Lattice constant a: calculated and measured

SnF3 (Fm-3m). Calculations give 8.692 Å with DFT-PBEsol, 6.18 Å with DFT-HSE06 and 8.702 Å with DFT-r2SCAN. In the lab it is 8.321 Å (γ, ordered ReO3 type, 497 K, neutron powder diffraction).

YH3 (Fm-3m). Calculations give 5.101 Å with DFT-PBEsol. Measurements give 5.28 Å (fcc, high-pressure phase, extrapolated to ambient pressure, X-ray diffraction).

hexagonal WSi2 (P6222). Calculations give 4.578 Å with DFT-PBEsol, 4.581 Å with DFT-r2SCAN and 4.615 Å with DFT-PBE. Experiment gives 4.614 Å (CrSi2 type, hexagonal, 300 K).

TmAgTe2 (P-421m). Calculations give 6.921 Å with DFT-PBEsol. Experiment gives 7.091 Å (low-temperature tetragonal, powder XRD) and 7.083 Å (polycrystal, powder XRD).

ErMn4Al8 (I4/mmm). Calculations give 8.813 Å with DFT-PBE. Experiment gives 8.892 Å (CeMn4Al8 type).

U2Rh2Sn (P4/mbm). Calculations give 7.531 Å with DFT-PBEsol. Measurements give 7.534 Å (X-ray diffraction) and 7.529 Å.

cubic CaHfF6. Calculations give 8.513 Å with DFT-HSE06 and 8.506 Å with DFT-r2SCAN. In the lab it is 8.462 Å (ordered ReO3 type, cubic, 298 K).

SrMn2Sb2 (P-3m1). Calculations give 4.587 Å with DFT-r2SCAN. Measurements give 4.589 Å (trigonal CaAl2Si2-type, 300 K, hexagonal setting, powder XRD) and 4.58 Å (single crystal, 120 K, single-crystal XRD).

AgInP2Se6 (P-31c). Calculations give 6.5 Å with HSE06+D3 and 6.489 Å with r²SCAN+D3(BJ). In the lab it is 6.483 Å (powder, X-ray diffraction).

tetragonal CrB (I41/amd). Calculations give 2.893 Å with DFT-PBEsol, 2.903 Å with DFT-r2SCAN and 2.917 Å with DFT-PBE. In the lab it is 2.94 Å (MoB type (low-temperature modification)).

Ba4Cu3Ge20 clathrate. Calculations give 10.69 Å with DFT-r2SCAN, 10.8 Å with DFT-PBE, 10.51 Å with DFT (LDA), 10.72 Å with DFT-HSE06 and 10.89 Å with LAK. In the lab it is 10.676 Å (diffraction).

CuFeOS (P4/nmm). Calculations give 3.835 Å with rev-vdW-DF2. Experiment gives 3.822 Å (296 K, diffraction).

Sr2MnSi2O7 (P-421m). Calculations give 8.227 Å with PBE+U, 8.141 Å with DFT-HSE06 and 8.134 Å with DFT-r2SCAN. Experiment gives 8.132 Å (293 K, diffraction) and 8.121 Å (melilite, tetragonal, 10 K, neutron powder diffraction).

Pt3In7 (Im-3m). Calculations give 9.376 Å with DFT (LDA), 9.516 Å with DFT-r2SCAN and 9.448 Å with DFT-PBEsol. In the lab it is 9.427 Å (293 K, diffraction), 9.435 Å (D8f) and 9.42 Å (D8f).

Hf2Al (I4/mcm). Calculations give 6.804 Å with DFT-r2SCAN, 6.823 Å with DFT-PBE and 6.748 Å with DFT-PBEsol. Measurements give 6.775 Å (polycrystal, X-ray powder diffraction).

CeIr3 (R-3m). Calculations give 5.296 Å with DFT-r2SCAN and 5.263 Å with DFT-PBEsol. In the lab it is 5.295 Å (rhombohedral PuNi3 type, hexagonal setting, diffraction), 5.294 Å (rhombohedral PuNi3-type, hexagonal setting, powder X-ray diffraction) and 5.29 Å (diffraction).